With r²SCAN, we obtain for GdInF6 [R-3] a total magnetic moment per atom of 0.88 μB per atom.

With r2SCAN+rVV10, we obtain for EuIBr [P3m1] a V/N of 39.2 Å³/atom. As measured, EuIBr (Pnma) has a volume of 32.41 Å³/atom (293 K, diffraction).